With HSE06, we obtain for AlN (Pmn21) a calculated direct band gap of 5.35 eV. In experiments on AlN (F-43m), the smallest direct gap is 5.93 eV (film, spectroscopic ellipsometry).

With HSE06, we obtain for lanthanum orthoarsenate (I41/amd) a calculated direct band gap of 6.19 eV, a bandgap calculated with spin–orbit coupling (SOC) of 6.16 eV, a volumetric mass density of 5.15 g/cm³ and a decomposition energy ΔEd (compound minus competing phases) of -169 meV atom⁻¹.

Calculations on YScSe3 (Pnma) with HSE06 yield a calculated direct band gap of 2.38 eV.

With HSE06, we obtain for LiZrPtIn (F-43m) a calculated direct band gap of 2.13 eV, a volumetric mass density of 9.91 g/cm³ and a decomposition energy ΔEd (compound minus competing phases) of -101 meV atom⁻¹.

Calculations on BiInS (C2/m) with HSE06 yield a calculated direct band gap of 0.96 eV.

Calculations on CdMnS2 (P3m1) with HSE06 yield a calculated direct band gap of 2.73 eV.

With HSE06, we obtain for Tl4PbTe3 (I4/mcm) a calculated direct band gap of 0.37 eV. Measurements on it find a band gap of 0.19 eV (tetragonal, single crystal, ellipsometry / UV-vis diffuse reflectance).

Calculations on gadolinium disilicate (P21/c) with HSE06 yield a calculated direct band gap of 6.43 eV.

With HSE06, we obtain for LaAsSe (Pnma) a calculated direct band gap of 0.97 eV.

Calculations on Os8Al4Ge3Si6 (C2/c) with HSE06 yield a calculated direct band gap of 1.07 eV.

Calculations on Na6BaCa3Nb2P8 (P-3m1) with HSE06 yield a calculated direct band gap of 1.29 eV, a volumetric mass density of 2.80 g/cm³ and a decomposition energy ΔEd (compound minus competing phases) of 70 meV atom⁻¹.

Calculations on Na3BSe3 (C2/c) with HSE06 yield a calculated direct band gap of 3.19 eV, a volumetric mass density of 3.14 g/cm³ and a decomposition energy ΔEd (compound minus competing phases) of -30 meV atom⁻¹.

With PBE0, we obtain for Cs2Rb3KTa2O8 (R3) a calculated direct band gap of 5.71 eV, a volumetric mass density of 4.47 g/cm³ and a decomposition energy ΔEd (compound minus competing phases) of 29 meV atom⁻¹.

Calculations on Sr7Y2O10 (R-3m) with HSE06 yield a calculated direct band gap of 5.02 eV.

Calculations on BaEuF4 (I41/amd) with HSE06 yield a calculated direct band gap of 2.63 eV.

With HSE06, we obtain for RaPrCuS3 (Pnma) (remark: 4f levels left out) a calculated direct band gap of 1.30 eV.